Simulation summary

DFT-r2SCAN gives tetragonal PrZn11 intermetallic (I4_1/amd) a compression modulus of 94 GPa. the study of adsorption in HSE06 (starting from r²SCAN's structures) gives the (110) surface of orthorhombic ordered Ba0.5Ca0.5Ga2O4 (Imm2) a HSE06-calculated fluorine adsorption energy ΔE_F of 0.16 eV. DFT-HSE06 gives zincblende MgTe a ΔEf of -1.04 eV atom⁻¹. When MgTe (wurtzite (B4), P63mc) is measured, the formation enthalpy is -208 kJ/mol, or -1.08 eV/atom (298 K). r²SCAN+rVV10 predicts that Ba2ZrS4 (I4/mmm) has a crystallographic density Dx of 4.23 g/cm^3, an energy relative to the most stable decomposition products of -2 meV atom⁻¹ and an energy of cohesion of 5.50 eV atom⁻¹. DFT-r2SCAN predicts that rhombohedral zirconium titanium nitride ZrTi4N2 (R-3m) has a crystallographic density Dx of 5.29 g/cm^3, an energy relative to the most stable decomposition products of 102 meV atom⁻¹, an energy of cohesion of 6.01 eV atom⁻¹ and a N(EF) of 0.93 per eV per atom. the study of doping limits (r²SCAN, against HSE06's band edges) gives CdIn2GeAs4 (I-42m) an n-type dopability limit below the conduction-band minimum (CBM) of -0.38 eV and a p-type doping limit above the VBM of 0.13 eV. DFT-HSE06 gives BaCuSeF (P4/nmm) a computed direct gap Eg^dir of 2.53 eV and a computed E_gap with SO coupling of 2.45 eV. In experiments on it, the band gap is 3.0 eV (optical measurement) and the band gap is 3.0 eV (298 K, bulk sample, undoped). DFT-r2SCAN predicts that cubic molybdenum iron carbide Mo3Fe3C (Fd-3m) has a crystallographic density Dx of 8.87 g/cm^3, an energy relative to the most stable decomposition products of 59 meV atom⁻¹, an energy of cohesion of 5.50 eV atom⁻¹ and a N(EF) of 0.79 per eV per atom. DFT-r2SCAN predicts that palladium dissolved at low concentration in tetragonal scandium zirconium nitride ScZrN2 (P4/mmm) has a solution energy of Pd of 1.83 eV, a dissolution energy of palladium at saturation of 2.00 eV and a Pd solute misfit volume ΔV of 3.6 Å³. DFT-r2SCAN gives tetragonal SrRh2Zn9 intermetallic (I4_1/amd) a crystallographic density Dx of 7.63 g/cm^3, an energy relative to the most stable decomposition products of 5 meV atom⁻¹, an energy of cohesion of 2.50 eV atom⁻¹ and a N(EF) of 0.41 per eV per atom. derived from HSE06, and from the study of doping limits (r²SCAN, against HSE06's band edges) predicts that CuZnGaSe3 (Cm) has a separation of the n-type and p-type Fermi-level pinning energies of 0.95 eV. RPBE gives the (10-1) surface of monoclinic uranium copper antimonide UCuSb2 (P2_1/m) a hydrogen adsorption energy calculated with the RPBE functional of -0.71 eV, an adsorption energy of OH calculated with the RPBE functional of -1.50 eV and a relative adsorption energy Ead(H) − Ead(OH) at the RPBE level of 0.79 eV. DFT-r2SCAN gives interstitial Fe in SrBiO3 (P21/c) (remark: with the framework broken) a binding energy Eb of one inserted Fe atom of 0.05 eV. r²SCAN+rVV10 predicts that a neutral Te-site vacancy in tetragonal ordered Mg0.75Zn0.25Te (I-42m) (tellurium chemical potential at its upper limit) has a ΔEf of 3.83 eV. DFT-r2SCAN predicts that cubic LiMgPd2 intermetallic (Fm-3m) has a crystallographic density Dx of 7.04 g/cm^3, an energy relative to the most stable decomposition products of -14 meV atom⁻¹, an energy of cohesion of 3.47 eV atom⁻¹ and a N(EF) of 0.18 per eV per atom. DFT-r2SCAN gives calcium ferrite (CaFe2O4) a compression modulus of 178 GPa. Experimentally, it has a bulk modulus of 159 GPa (single crystal, single-crystal X-ray diffraction under pressure). DFT-HSE06 gives Ca3CdO4 (Cmmm) a computed electronic band gap of 4.20 eV. DFT-r2SCAN gives RhHf7(P2O7)8 (P1) a compression modulus of 26 GPa. r²SCAN+D3 gives 3R-NbSe2 a V/N of 22.3 Å³/atom. In the lab, it shows a volume of 21.62 Å³/atom (diffraction). DD-r²SCANH with spin-orbit coupling predicts that Ca4PtO6 (R-3c) has a computed electronic band gap of 5.01 eV. DFT-r2SCAN gives the (10-10) surface of WC-type NbN (slab: large) a r2SCAN-calculated oxygen adsorption energy ΔE_O of -2.011 eV. DFT-r2SCAN predicts that cubic Sc4FeAl3 intermetallic (Im-3m) has a crystallographic density Dx of 3.52 g/cm^3, an energy relative to the most stable decomposition products of 49 meV atom⁻¹, an energy of cohesion of 4.30 eV atom⁻¹ and a N(EF) of 0.47 per eV per atom. DFT-r2SCAN predicts that rhombohedral uranium hafnium zirconium carbide UHfZr2C4 (R3m) has a ΔEf of -0.84 eV atom⁻¹. DFT-r2SCAN gives an interstitial B atom in fluorite-type CoSi2 (Fm-3m) a change in the cell's net magnetic moment due to a single boron interstitial of 0.00 μB.